First-principles data

Crystal & Symmetry & experimental value & Theory & Result \\
\hline
In (indium) & Im$\bar{3}$m, No. 229 & - & PBEsol & average DOS within approximately ±0.2 eV of the Fermi level 0.466 states/eV per atom; mean magnitude of the group velocity on the Fermi surface 14.96 10⁵ m/s; C$_{11}$ 41.32 GPa; C$_{12}$ 43.95 GPa; C$_{44}$ 11.37 GPa \\
B1 hafnium mononitride & - & shear modulus 202 GPa (cubic), Young's modulus 420 GPa (ceramic, 298 K, stoichiometric, porosity unknown), C11 679 GPa (295 K, neutron scattering), C12 119 GPa (rock salt) & WC & average DOS within approximately ±0.2 eV of the Fermi level 0.313 states/eV per atom; mean magnitude of the group velocity on the Fermi surface 10.70 10⁵ m/s; G$_{Hill}$ 170.3 GPa; polycrystalline Young's modulus (Hill) 426.3 GPa; C$_{11}$ 628.0 GPa; C$_{12}$ 115.3 GPa \\
L10 CoPd & - & CoPd (phase not stated): ordered moment 1.97 μB (for Co, neutron diffraction) & PBEsol & average DOS within approximately ±0.2 eV of the Fermi level 1.220 states/eV per atom; electron spin polarization in an energy window around E$_{F}$ -75.93 %; maximum site-projected spin moment 1.891 μB \\
RuCoPdSi$_{6}$ & I4mm, No. 107 & - & LAK & average DOS within approximately ±0.2 eV of the Fermi level 0.414 states/eV per atom \\